DFT results

the Ti-Pd-Ni-Al compound TiPdNiAl [No. 216] was studied in HSE06, where its cell volume per atom equals 13.8 A^3/atom.
Within optB88-vdW, Ca2AuAs [Fm-3m] is found to have a cell volume per atom of 23.5 A^3/atom.
Within r²SCAN+D3(BJ), Pt3Te2Se4 [No. 8] is found to have a cell volume per atom of 22.0 A^3/atom.
Within PET-MAD-S 1.6+D3(BJ) (machine-learned potential), the beryllium cadmium selenide BeCdSe2 [No. 115] (-0.5% equibiaxial strain in (001)) is found to have a cell volume per atom of 21.9 A^3/atom.
the lithium selenide LiSe2 [No. 14] was studied in PET-MAD-S 1.6 (machine-learned potential), where its cell volume per atom equals 24.1 A^3/atom.
the Ta-W-Cu compound Ta3W2Cu [No. 123] was studied in r²SCAN, where its cell volume per atom equals 16.2 A^3/atom.
Within SevenNet-l3i5 (machine-learned potential), La2Rh4FeNiB2 [I4/mmm] is found to have a cell volume per atom of 15.3 A^3/atom.
Within MACE-MPA-0 (machine-learned potential), the silver lead bromide AgPbBr3 [No. 6] (+1.2% equibiaxial strain in (001)) is found to have a cell volume per atom of 39.0 A^3/atom.
Within HISS, Ba2KO6At [No. 148] is found to have a cell volume per atom of 17.1 A^3/atom.
In experiments on HfSb2 (Pnnm), the volume is 24.00 Å³/atom (diffraction). the hafnium antimonide HfSb2 [No. 129] was studied in HSE06, where its cell volume per atom equals 24.0 A^3/atom.
Sc3SiTe2 [No. 71] was studied in r²SCAN, where its cell volume per atom equals 23.9 A^3/atom.
the Sr-Zn compound Sr2Zn [No. 139] was studied in LDA, where its cell volume per atom equals 33.5 A^3/atom.
Within HSE06+D3, LaHBr2 [No. 160] is found to have a cell volume per atom of 26.0 A^3/atom.
Measurements on AuTi (Pm-3m) find a volume of 17.23 Å³/atom (diffraction). B11 AuTi was studied in PBEsol, where its cell volume per atom equals 16.4 A^3/atom.
GaAl4AsSb4 [R3m] (-3% biaxial strain in the (0001) plane) was studied in PET-MAD-S 1.6 (machine-learned potential), where its cell volume per atom equals 27.0 A^3/atom.
Within PBEsol, Zn4HgSe2Te3 [No. 160] (uniaxial strain ∥ [11-20]: -1.2%) is found to have a cell volume per atom of 26.8 A^3/atom.
Within vdW-DF-C09, the lanthanum molybdenum nitride LaMoN2 [No. 123] is found to have a cell volume per atom of 14.1 A^3/atom.
the sodium scandium selenide NaScSe2 [No. 122] was studied in r²SCAN (remark: doubtful: it relaxed to a cell whose proportions differ from the given one's by over 8%), where its cell volume per atom equals 30.5 A^3/atom.
PNO [No. 9] (+2% equibiaxial strain in (001)) was studied in HSE06, where its cell volume per atom equals 13.2 A^3/atom.
Within LDA, AlGa3Sb3As [No. 6] is found to have a cell volume per atom of 26.6 A^3/atom.
Within HSE06, GaInZnGeN4 [No. 6] is found to have a cell volume per atom of 12.4 A^3/atom.
Within PBEsol, Si4As7N [No. 146] is found to have a cell volume per atom of 16.7 A^3/atom.
Within PET-MAD-S 1.6 (machine-learned potential), SnBe2GeP2As2 [No. 5] is found to have a cell volume per atom of 19.9 A^3/atom.
GaAlN2 [P-4m2] was studied in SG4, where its cell volume per atom equals 10.9 A^3/atom.